1. FeMn2Si in #129: DFT-r2SCAN volume 12 Å³/atom
2. Na2SnS3 in Cc: DFT-HSE06 calculated band gap 2.9 eV
3. YCo4B4 in P42/n: DFT-r2SCAN net magnetic moment 0.0 μB/atom
4. LiCrGeO4 in Imma: r²SCAN+U formation energy -2.2 eV/atom
5. Mg5CdAs4 in P3m1: r²SCAN+rVV10 density 4.17 g/cm³, cohesive energy 2.92 eV/atom
6. AlTl2NaF6 in #225: DFT-HSE06 calculated least direct gap 5.68 eV, calculated band gap with spin-orbit coupling 5.46 eV, density 6.38 g/cm³, energy above competing phases -15 meV/atom
7. Al8Fe5 in #139: DFT-r2SCAN largest atomic moment 2.78 μB, magnetisation 0.60 T, size of the spin polarisation at Fermi level 15 %, lead of parallel spins over the best other order 29.7 meV per magnetic atom
8. PdCo2Nb in #139: DFT-r2SCAN net magnetic moment 0.0 μB/atom
9. AuLi3Na2S3 in #39: DD-r²SCANH with spin-orbit coupling excess of the least direct gap over the band gap by DD-r2SCANH 0.02 eV
10. cubic Al3Zr: DFT-PBE density 4.13 g/cm³, energy above competing phases 27 meV/atom, cohesive energy 4.58 eV/atom, states at Fermi level 0.45 per eV per atom; vs measured: Al3Zr (I4/mmm): density 4.098 g/cm³ (X-ray density)
11. AlCa2SbO6 in #14: DFT-r2SCAN net magnetic moment 0.0 μB/atom
12. CuMnLi3P2 in #129: DFT-r2SCAN density 3.42 g/cm³, energy above competing phases 81 meV/atom, cohesive energy 3.27 eV/atom
13. ZnCu2Zr in #225: DFT-PBE bulk modulus 124 GPa
14. BeOsV5Si in #25: DFT-r2SCAN formation energy -0.4 eV/atom
15. AlCeSrO4 in #107: DFT-r2SCAN density 6.06 g/cm³, energy above competing phases -14 meV/atom, cohesive energy 6.38 eV/atom
16. CuN2O6 in #14: DFT-PBEsol width of the frontier d band 1.16 eV, strongest hopping in the frontier d bands 0.135 eV, dimensions in which the strong hoppings join the ions 2, spread of the frontier d orbitals' levels 0.00 eV
17. TiH2 in #194: DFT-r2SCAN volume 7 Å³/atom; vs measured: TiH2 (Fm-3m): volume 7.25 Å³/atom (diffraction)
18. Si2H6Te in #31: r²SCAN+D4 density 2.09 g/cm³
19. LaBiThSe2 in Pnma: r²SCAN+rVV10 density 8.32 g/cm³, energy above competing phases 87 meV/atom, cohesive energy 5.41 eV/atom, states at Fermi level 0.19 per eV per atom
20. Al3NiTi2 in #194: DFT-r2SCAN density 4.40 g/cm³, energy above competing phases -3 meV/atom, cohesive energy 4.68 eV/atom, states at Fermi level 0.55 per eV per atom
21. BaCoN in Pnma: DFT-r2SCAN formation energy -0.5 eV/atom
22. Cr3O2 in #12: r²SCAN+U net magnetic moment 0.0 μB/atom
23. columbite-type SnO2: DFT-HSE06 net magnetic moment 0.0 μB/atom
24. Mg3B4O9 in C2/c, compare: mixture: RPBE volume in RPBE 10.57 Å³ per atom, formation energy in RPBE -2.406 eV per atom
25. AlBaTlF6 in #129: DFT-r2SCAN calculated band gap 5.6 eV
26. PbTl2Sb2O5 in #8, nonmagnetic calculation: vdW-DF-cx density 7.79 g/cm³
27. MgRbAs in #129: DFT-r2SCAN density 3.56 g/cm³, energy above competing phases -116 meV/atom, cohesive energy 2.60 eV/atom
28. TlSr2MnO5 in P4/mmm: r²SCAN+U density 6.91 g/cm³, energy above competing phases 37 meV/atom
29. W2TeSeS2 in #31: r²SCAN+D4 exfoliation energy 23.3 meV/Å²
30. PuLiO3 in #194: DFT-r2SCAN bulk modulus 180 GPa
31. YWC2 in P63/mmc: DFT-PBE volume 13 Å³/atom
32. OsTa3B3 in #63: DFT-PBE density 15.25 g/cm³, energy above competing phases 48 meV/atom, cohesive energy 8.02 eV/atom, states at Fermi level 0.36 per eV per atom